Simulation summary

formula & space group & system & theory & remark & result & measured \\
\hline
TaMoN & P4/nmm & at 6 GPa & r2SCAN meta-GGA & - & unit-cell edge length a 3.064 Å; lattice constant c 7.775 Å; mass density 13.23 g/cm3; mean distance to the closest neighbouring atom 2.184 Å; shortest Mo–neighbor distance in the first coordination shell 2.179 Å; distance from molybdenum to the furthest atom in its first coordination sphere 2.179 Å & TaMoN (P4/nmm) at ambient pressure: a = 3.081, c = 7.8 Å (diffraction) \\
ZrVS$_3$Se & Pm & - & rVV10 & - & unit-cell edge length a 5.874 Å; b-axis length 3.527 Å; lattice constant c 6.144 Å; mass density 4.140 g/cm3; mean distance to the closest neighbouring atom 2.469 Å; conventional unit-cell parameter β 90.03 degrees & - \\
ScZn$_3$AlO$_6$ & R3m & under 3 GPa & r2SCAN meta-GGA & - & unit-cell edge length a 3.203 Å; lattice constant c 41.01 Å; mass density 4.977 g/cm3; mean distance to the closest neighbouring atom 1.935 Å; shortest Al–neighbor distance in the first coordination shell 1.849 Å; distance from aluminum to the furthest atom in its first coordination sphere 1.879 Å & - \\
TlGaF6 & R-3 & +1.5% biaxial strain in the (0001) plane & HSE06 hybrid DFT & - & unit-cell edge length a 5.389 Å; lattice constant c 13.95 Å; mass density 5.511 g/cm3; mean distance to the closest neighbouring atom 1.932 Å; shortest Tl–neighbor distance in the first coordination shell 2.164 Å; distance from thallium to the furthest atom in its first coordination sphere 2.164 Å & - \\
Al3B4P5As2 & Imm2 & -0.75% biaxial strain in the (010) plane & r2SCAN meta-GGA & - & unit-cell edge length a 3.464 Å; b-axis length 3.514 Å; lattice constant c 35.80 Å; mass density 3.268 g/cm3; mean distance to the closest neighbouring atom 2.139 Å; shortest Al–neighbor distance in the first coordination shell 2.283 Å & - \\
CrMn$_2$I$_6$ & C2/m & -0.5% biaxial strain parallel to (001) & r²SCAN+rVV10 & - & unit-cell edge length a 7.213 Å; b-axis length 4.033 Å; lattice constant c 20.60 Å; mass density 5.120 g/cm3; mean distance to the closest neighbouring atom 2.847 Å; shortest Mn–neighbor distance in the first coordination shell 2.884 Å & - \\
CdHg$_4$Se$_2$Te$_3$ & C2/m & under 1.5 GPa & r2SCAN meta-GGA & - & unit-cell edge length a 13.86 Å; b-axis length 4.138 Å; lattice constant c 10.27 Å; mass density 9.299 g/cm3; mean distance to the closest neighbouring atom 2.883 Å; shortest Cd–neighbor distance in the first coordination shell 2.902 Å & - \\
B$_2$AsBi & R3m & under uniaxial strain of +2% in the [11-20] direction & r2SCAN meta-GGA & - & unit-cell edge length a 3.647 Å; lattice constant c 35.67 Å; mass density 7.323 g/cm3; mean distance to the closest neighbouring atom 2.158 Å; shortest Bi–neighbor distance in the first coordination shell 2.280 Å; distance from bismuth to the furthest atom in its first coordination sphere 2.394 Å & - \\
WGe$_2$ & I4/mmm & +1.2% biaxial strain parallel to (001) & r2SCAN meta-GGA & - & unit-cell edge length a 3.363 Å; lattice constant c 8.139 Å; mass density 11.87 g/cm3; mean distance to the closest neighbouring atom 2.668 Å; shortest Ge–neighbor distance in the first coordination shell 2.641 Å; distance from germanium to the furthest atom in its first coordination sphere 2.774 Å & unstrained WGe2 (I4/mmm): a = 3.32, c = 8.192 Å (powder, diffraction); unstrained WGe2 (MoSi2 type, I4/mmm): density 12.1 g/cm³ (X-ray density, Ge-rich limit of homogeneity range, X-ray powder diffraction) \\
CdIn$_7$ & Fm-3m & - & r2SCAN meta-GGA & - & unit-cell edge length a 9.382 Å; mass density 7.369 g/cm3; mean distance to the closest neighbouring atom 3.317 Å & - \\
CTe2 & Cmce & - & r²SCAN+D3(BJ) & doubtful: two programs disagree under rev-vdW-DF2 & unit-cell edge length a 7.026 Å; lattice constant c 9.185 Å & - \\
Pt$_2$Al & Pmma & -1% biaxial strain parallel to (100) & r2SCAN meta-GGA & - & unit-cell edge length a 16.53 Å; b-axis length 3.885 Å; lattice constant c 5.408 Å; mass density 15.96 g/cm3; mean distance to the closest neighbouring atom 2.594 Å; shortest Al–neighbor distance in the first coordination shell 2.505 Å & Pt2Al (Pmma): a = 16.297, b = 3.921, c = 5.439 Å (on the paper's own axes) \\
HfFeAl$_5$ & P4/mmm & -1.2% biaxial strain parallel to (110) & r2SCAN meta-GGA & - & unit-cell edge length a 4.074 Å; lattice constant c 6.570 Å; mass density 5.624 g/cm3; mean distance to the closest neighbouring atom 2.528 Å; shortest Al–neighbor distance in the first coordination shell 2.399 Å; distance from aluminum to the furthest atom in its first coordination sphere 2.910 Å & - \\
CsRbCu2SSe & Amm2 & - & HSE06 hybrid DFT & - & unit-cell edge length a 5.184 Å; b-axis length 5.307 Å; lattice constant c 15.06 Å; mass density 3.658 g/cm3; mean distance to the closest neighbouring atom 2.625 Å & - \\
ZnSb2O6 & C2/m & at 10 GPa & HSE06 hybrid DFT & - & unit-cell edge length a 9.714 Å; b-axis length 3.752 Å; lattice constant c 6.305 Å; mass density 6.559 g/cm3; mean distance to the closest neighbouring atom 1.903 Å; shortest Zn–neighbor distance in the first coordination shell 1.940 Å & ZnSb2O6 (tetragonal, C4 type, P42/mnm) at ambient pressure: density 6.75 g/cm³ \\
TiNbN2 & P4/mmm & -1.6% biaxial strain in the (001) plane & r2SCAN meta-GGA & - & unit-cell edge length a 3.022 Å; lattice constant c 4.356 Å; mass density 7.047 g/cm3; mean distance to the closest neighbouring atom 2.137 Å; shortest Ti–neighbor distance in the first coordination shell 2.137 Å; distance from titanium to the furthest atom in its first coordination sphere 2.178 Å & - \\